In experiments on Al0.5In0.5N (alloy, wurtzite, P63mc), the optical gap is 2.56 eV (film, sputtered on sapphire, degenerate n-type 10^20-10^21 cm-3, Burstein-Moss shifted). With PBE+SOC, we obtain for rhombohedral InAlN<sub>2</sub> [R-3m] (+1% (0001) biaxial strain, out-of-plane dimension fixed) a calculated smallest direct gap of 2.205 eV.
In the lab, GaP (F-43m) shows a smallest direct gap of 2.78 eV (zincblende, 300 K). Calculations on gallium phosphide with GW (G₀W₀@PBE) yield a calculated smallest direct gap of 2.803 eV.
With B3PW91, we obtain for monoclinic SnSSe [P2<sub>1</sub>/m] (+1.6% (100) biaxial strain) a calculated smallest direct gap of 1.970 eV.
With LDA, we obtain for rhombohedral Al<sub>2</sub>PSb [R3m] a calculated smallest direct gap of 0.459 eV.
Calculations on elpasolite Cs<sub>2</sub>KInF<sub>6</sub> [Fm-3m] (+1.5% shear deformation between [110] and [001]) with PBE yield a calculated smallest direct gap of 5.463 eV.
Calculations on orthorhombic In<sub>2</sub>AlN<sub>3</sub> [Cmc2<sub>1</sub>] with HSE06@PBE yield a calculated smallest direct gap of 2.001 eV.
Calculations on LuYAl2O6 [R32] (3 GPa) with HSE06@PBE yield a calculated smallest direct gap of 7.287 eV.
With PBE0, we obtain for InScO3 [P63/mmc] a calculated smallest direct gap of 4.417 eV.
Experiment gives BiSeI (Pnma) a smallest direct gap of 1.39 eV (film, room-temperature photoluminescence peak). Calculations on orthorhombic bismuth selenoiodide [Pnma] with PBE yield a calculated smallest direct gap of 1.438 eV.
With HSE06@PBE, we obtain for rhombohedral Zn<sub>2</sub>SnGeO<sub>6</sub> [R3] (+0.8% (0001) biaxial strain) a calculated smallest direct gap of 3.178 eV.
Calculations on orthorhombic NaAlAsI [Fmmm] (-0.5% (010) biaxial strain) with HSE06@PBE yield a calculated smallest direct gap of 2.112 eV.
Calculations on trigonal ZrSiC<sub>2</sub> [P3m1] (uniaxial strain ε = +2% along [1-100]) with PBE yield a calculated smallest direct gap of 0.814 eV.
With r2SCAN+D3(BJ), we obtain for trigonal Ga<sub>2</sub>AlAs<sub>3</sub> [P3m1] (ordering with P3m1 symmetry, 33% of pairs unlike) a calculated smallest direct gap of 0.930 eV.
Experimentally, BaSrTi2O6 (alloy, Pm-3m) has a smallest direct gap of 3.96 eV (film, optical transmittance). With PBE, we obtain for BaSrTi2O6 [Pm] (+2.4% biaxial strain in the (100) plane, other dimensions held) a calculated smallest direct gap of 2.448 eV.
Calculations on In2Ga3AlN6 [Cm] (+1.5% biaxial strain in the (100) plane) with BLYP yield a calculated smallest direct gap of 0.846 eV.
With PBE0, we obtain for rhombohedral LaScBiAlO<sub>6</sub> [R3] (+5.4% shear deformation between [11-20] and [1-100]) a calculated smallest direct gap of 4.408 eV.
With HSE06@PBE, we obtain for Sn3SiO8 [R-3] (on the lattice of Sn3GeO8) a calculated smallest direct gap of 1.933 eV.
With r2SCAN, we obtain for orthorhombic FeP<sub>2</sub>S<sub>4</sub> [Pnma] (pressure: 3 GPa) (remark: doubtful) a calculated smallest direct gap of 0.624 eV.
With GW (G₀W₀@PBE), we obtain for rhombohedral GeSi<sub>3</sub> [R3m] a calculated smallest direct gap of 1.764 eV.
Calculations on trigonal Al<sub>2</sub>AsP [P3m1] with LDA+SOC yield a calculated smallest direct gap of 1.827 eV.
Experimentally, SrHfO3 (Pnma) has a band gap of 6.1 eV (film, spectroscopic ellipsometry). Calculations on cubic strontium hafnate [Pm-3m] (pressure: 5 GPa) with B3LYP yield a calculated smallest direct gap of 6.001 eV.
Measurements on WMoS2Se2 (alloy, P63/mmc) find an optical gap of 1.74 eV (nanostructure, UV-Vis absorbance). Calculations on trigonal WMoS<sub>2</sub>Se<sub>2</sub> [P3m1] with LDA yield a calculated smallest direct gap of 1.514 eV.
With r2SCAN, we obtain for tetragonal BaPbTi<sub>2</sub>O<sub>6</sub> [P4mm] a calculated smallest direct gap of 2.545 eV.
With r2SCAN+D3(BJ), we obtain for Ba3NAs [Pm-3m] (remark: doubtful: the gap is so narrow that the bands may be crossed or inverted) a calculated smallest direct gap of 0.073 eV.
Calculations on rhombohedral PbSnTe<sub>2</sub> [R-3m] with MS2 yield a calculated smallest direct gap of 0.242 eV.
Calculations on monoclinic Sn<sub>3</sub>GeSi<sub>2</sub>N<sub>8</sub> [Pm] (+3% (001) biaxial strain) with revPBE yield a calculated smallest direct gap of 1.347 eV.
Calculations on orthorhombic SnWO<sub>5</sub> [Amm2] (+2% (010) biaxial strain, out-of-plane dimension fixed) with HSE03 yield a calculated smallest direct gap of 1.415 eV.
Calculations on rhombohedral AuZn<sub>3</sub>SbO<sub>6</sub> [R-3c] with HSE06@PBE yield a calculated smallest direct gap of 1.106 eV.
Calculations on ScGaB2N4 [P-42m] (+0.8% uniaxial strain along [110]) with r2SCANh yield a calculated smallest direct gap of 3.766 eV.
With HSE06@PBE, we obtain for BaSrZr2O6 [Imm2] (at 8 GPa) a calculated smallest direct gap of 5.579 eV.
Measurements on unstrained HfO2 (monoclinic, P21/c) find a smallest direct gap of 5.61 eV (powder, 300 K, diffuse reflectance). Calculations on tetragonal hafnium oxide (+0.75% (001) biaxial strain) with HSE06@PBE yield a calculated smallest direct gap of 6.526 eV.
With GW (G₀W₀@PBE), we obtain for orthorhombic Mg<sub>4</sub>H<sub>7</sub>F [Amm2] (uniaxial strain ε = -1.5% along [010]) a calculated smallest direct gap of 6.982 eV.